Within GGA-PBEsol, ordered Na0.75Li1.25Te (P-43m) is found to have a static dielectric constant of 9.2.

When unstrained NiMoO4 (C2/m) is measured, the ordered moment is 1.62 μB (for Ni, 1.5 K, neutron powder diffraction). Within r²SCAN+rVV10, wolframite-type NiMoO4 (P2/c) (-2% equibiaxial strain in (010)) (remark: not the ground state) is found to have a largest spin moment on one atom of 1.656 μB.

Within GGA-PBEsol, Dy2CN2O2 (P-3m1) (on the lattice of La2CN2O2) is found to have a magnetic moment of 1.43 μB/atom.

Within vdW-DF-cx, AlB4N5 (I-4m2) (at p = 10 GPa) is found to have a computed smallest direct gap of 3.691 eV.

Ag2CuSn (Imm2) was studied in DFT-LDA, where its density of states within about 0.2 eV of the Fermi level equals 0.254 states/eV per atom and its mean Fermi velocity equals 9.312 10⁵ m/s.

RhPt5 (P2/m) was studied in HSE06 hybrid DFT, where its computed band gap equals 0.00 eV.

MgCeSn (I4/mmm) was studied in GGA-PBEsol, where its density of states within about 0.2 eV of the Fermi level equals 2.813 states/eV per atom, its spin polarisation near the Fermi level equals 75.53 %, its shear modulus (Hill average) equals 34.13 GPa, its Young's modulus (Hill average) equals 85.16 GPa, its elastic constant C11 equals 96.56 GPa and its elastic constant C12 equals 50.96 GPa.

Within SCAN+rVV10, Sr2Nb2O7 (C2/m) (remark: doubtful) is found to have an electron effective mass of 2.11 m_e.

Mg3SSe2 (Immm) was studied in revM06, where its computed smallest direct gap equals 4.623 eV.

Within r2SCAN meta-GGA, Hf3Ru6In2Ga (Immm) is found to have a density of 12.39 g/cm³, a mean distance to the nearest neighbour of 2.719 Å, a lattice constant a of 4.497 Å, a lattice constant b of 6.368 Å, a lattice constant c of 13.49 Å and a mean distance from In to its 8 nearest neighbours of 2.780 Å.

Li2SnF6 (P-31m) was studied in SevenNet-0+D3(BJ) (machine-learned potential), where its volume equals 11.0 Å³/atom.

Within HSE06 hybrid DFT, AuGaS2 (Cc) is found to have a computed band gap of 2.17 eV.